Computed values

Calculations on LiGeSiAs3 (space group Cc) with r2SCAN+rVV10 yield a calculated band gap of 0.44 eV.
Calculations on CaBe2Cl6 (space group C2/c) with r2SCAN+rVV10 yield a volume per atom of 22.7 Å3/atom.
With r2SCAN+rVV10, at 0 K, by one route, we obtain for Rb4Au3Se3Br (space group P-6m2) a spontaneous polarization of 0.0 μC/cm².
With PBEsol, we obtain for Li3Ba4Ge3As2 (space group Pmm2) an enthalpy of formation of -0.75 eV per atom.
With r2SCAN+rVV10, we obtain for LiIO3 (space group P63) a magnetic moment per atom of 0.00 μB/atom.
With PBEsol, we obtain for NaBa2Pt (space group R-3m) a square-wire resistivity ρ (w = 8 nm, T = 300 K) of 59.5 μΩ cm.
With r2SCAN, we obtain for 2H-NbSe2 (space group P63/mmc) a photon-energy span of the hyperbolic band of 0.00 eV, a CIELAB chroma of 7, a L* colour parameter of 64, a color coordinate a* of -2, a CIELAB yellow-blue coordinate b* of -7 and a planar-surface αs of 67 %.
With PBEsol, with HSE06's band energies, we obtain for Pb2SeBr2 (space group P-3m1) (carriers: electrons) an electron mobility along the highest-mobility axis (full matrix elements) of 79 cm²/Vs, an electron mobility perpendicular to the c axis in a tetragonal, trigonal or hexagonal crystal of 79 cm²/Vs, a mobility of electrons along the unique axis c of a uniaxial crystal of 20 cm²/Vs, a weighted electron mobility μ(m*_DOS/me)^(3/2) of 16 cm²/Vs, an electron transport relaxation time τe of 10 fs and an abs(S) at ne = 10¹⁸ cm⁻³ (same model) of 370 uV/K.
Calculations on silver tetrachloroaurate (AgAuCl4) (space group C2/c) with r2SCAN+rVV10 yield a magnetic moment per atom of 0.00 μB/atom.
With rev-vdW-DF2, we obtain for Y2MgCBr4 (space group P-3m1) an enthalpy of formation of -1.45 eV per atom.
With HSE06, we obtain for Na3AlAs2 (space group Ibam) a calculated band gap of 1.72 eV.
With r2SCAN, we obtain for Zn3Si2S3 (space group R3m) a static relative permittivity of 12.9.
With PBEsol, we obtain for LuNiSn4 (space group Cmcm) a volume per atom of 22.0 Å3/atom.
With r2SCAN+rVV10, we obtain for CsCu2I3 (space group Cmcm) a lowest zone-center optical phonon frequency of -34 1/cm and a highest zone-centre vibrational frequency including the LO shift of 157 1/cm.
Calculations on RbBa2LuSi2O8 (space group C2/c) with r2SCAN yield a calculated Eg (direct) of 5.46 eV.
With PBE, we obtain for dihafnium silicide (Hf2Si) (space group I4/mcm) (compare: elements) a DFT-PBE atomic volume of 18.76 Å3/atom and a PBE formation energy of -0.738 eV per atom. In the lab, Hf2Si (I4/mcm) shows a formation enthalpy of -190 kJ/mol (298 K).
With r2SCAN, we obtain for Ba3Ge2O4Te3 (space group R3m) a crystal density of 4.74 g/cm^3, an energy above the lowest-energy combination of other phases of 111 meV/atom and a cohesive energy per atom of 4.56 eV per atom. Experimentally, it has a density of 5.366 g/cm³ (trigonal, X-ray density).
Calculations on AgGa (space group R-3m) with r2SCAN yield a magnetic moment per atom of 0.00 μB/atom.
With r2SCAN, we obtain for W2MoMn3B4 (space group Amm2) a spin polarization P of the electric current (P < 0 for minority spin) of 0.0 %, a lowest plasma frequency ωp along any direction of 2.09 eV, an intraband plasma frequency maximised over crystal directions of 2.49 eV, a resistivity scaling figure of merit ρ0 × λ of 27.0 10⁻¹⁶ Ω m², a ρ0λ along the optimal transport axis of 23.1 10⁻¹⁶ Ω m² and a ρ0λ along the worst transport axis of 30.1 10⁻¹⁶ Ω m².
Calculations on boric acid (H3BO3) (space group P-1) with r2SCAN+D4 yield a volume per atom of 8.9 Å3/atom. In experiments on H3BO3 (P32), the volume is 9.79 Å³/atom (297 K, diffraction).
Calculations on HOF (space group P2_12_12_1) (element: O) with BSE on r2SCAN yield a BSE core-exciton binding energy of the first O K-edge peak of 8.7 eV and a X-ray linear dichroism (XLD) at the oxygen K edge of 19.513 Mb.
Calculations on LaSbSe (space group P4/nmm) with r2SCAN+rVV10 yield a principal EFG component Vzz at Sb of -44.00 10²¹ V/m², an EFG asymmetry parameter η at Sb of 0.00 and a max ν_NQR(¹²¹Sb) of 173.3 MHz.
With r2SCAN, from the optical spectrum, we obtain for BaPd2Sb2 (space group P4/nmm) a Drude plasma energy ħω_p of 4.07 eV.
With PBE, we obtain for BaZn2 (space group Imma) a magnetic moment per atom of 0.00 μB/atom.
With r2SCAN+rVV10, we obtain for CsHgCl3 (space group I4/mcm) a maximum eigenvalue of the hole effective-mass tensor of 0.91 m0, a separation ΔE between the top valence band and the next lower band at the hole band edge of 1.27 eV, a minimum CB to CB+1 separation ΔE_min around the CBM of 4.23 eV, a minimum splitting between the top two valence bands near the VBM of 0.99 eV, a m*_max (electrons and holes, all directions) of 0.91 m0 and a maximum DOS mass md* of the two carrier types of 0.86 m0.
With r2SCAN, we obtain for SrSn4As5 (space group R-3m) a calculated band gap of 0.00 eV.
Calculations on Pb2OSe (space group P2_1/m) with rev-vdW-DF2 yield an enthalpy of formation of -0.81 eV per atom.
With HSE06, we obtain for tetragonal spinel copper chromite a calculated band gap of 2.23 eV.
With r2SCAN, we obtain for K2Na(BF4)F2 (space group I-4m2) an enthalpy of formation of -3.05 eV per atom.
Calculations on chalcopyrite BeSiAs2 (space group I-42d) with r2SCAN yield a bulk modulus B of 84 GPa.
With r2SCAN, we obtain for Li2CuBe (space group F-43m) an enthalpy of formation of 0.11 eV per atom.
With HSE06, we obtain for AsPSe3 (space group P3) a calculated Eg (direct) of 1.41 eV.